First-principles data

1. orthorhombic Ga2SiO5 (Pnma): DFT-r2SCAN volume 11.2 Å³/atom
2. cubic V2CrFe3Si2 (Pn-3m): DFT-r2SCAN volume 11.2 Å³/atom
3. AlZr2Se6 (C2/m): r2SCAN+rVV10 volume 25.2 Å³/atom
4. tetragonal GeS2 (germanium disulfide) (I41): DFT-HSE06 volume 60.7 Å³/atom; vs measured: GeS2 (I-42d): volume 22.88 Å³/atom (diffraction)
5. trigonal Sr3RuSb3 (P3m1): DFT-r2SCAN volume 34.6 Å³/atom
6. monoclinic Zr11P4S24 (C2/m): r2SCAN+rVV10 volume 22.4 Å³/atom
7. triclinic TlMg2OsO6 (P1): DFT-HSE06 volume 11.9 Å³/atom
8. monoclinic MnRuCu3As (Pm): DFT-r2SCAN volume 13.2 Å³/atom
9. trigonal Gd2MgO4 (P-3m1): DFT-r2SCAN volume 13.5 Å³/atom
10. orthorhombic K2CoP (Amm2): DFT-PBEsol volume 24.9 Å³/atom
11. BiNi2TiO6 (C2): r2SCAN+U+rVV10 volume 12.1 Å³/atom
12. orthorhombic SrFe2O5 (Cmmm): r2SCAN+U volume 11.0 Å³/atom
13. cubic Mg3SnO (Pm-3m): r2SCAN+rVV10 volume 16.3 Å³/atom
14. rhombohedral Cu2GeO5 (R-3m): DFT-r2SCAN volume 11.6 Å³/atom
15. tetragonal MgBO2F (I-42m): DFT-r2SCAN volume 8.6 Å³/atom
16. tetragonal WBi (P-4m2): r2SCAN+rVV10 volume 24.4 Å³/atom
17. CsBO2 (I4/mcm): DFT-r2SCAN volume 20.8 Å³/atom; vs measured: CsBO2 (R-3c): volume 18.71 Å³/atom (diffraction)
18. orthorhombic Ba6RuNb9O30 (Cmm2): DFT-r2SCAN volume 13.9 Å³/atom
19. monoclinic MoTcO5 (C2): r2SCAN+U volume 14.6 Å³/atom
20. tetragonal MnBe (P4/mmm), without spin polarization: DFT-r2SCAN volume 9.3 Å³/atom
21. rhombohedral GaTi3N4 (R3m): DFT-r2SCAN volume 10.0 Å³/atom
22. monoclinic GaGe3N5 (Pm), without spin polarization: DFT-r2SCAN volume 12.1 Å³/atom
23. tetragonal Fe4Al3Ge (I4/mmm): DFT-r2SCAN volume 12.6 Å³/atom
24. triclinic NiW2O7 (P-1): r2SCAN+U+rVV10 volume 11.2 Å³/atom